Computed values

compound & symmetry & theory & average volume per atom [Å³/atom] & measured \\
\hline
KC & Immm & MS1 & 26.9 & KC (C2/m): volume = 32.07 Å³/atom (diffraction) \\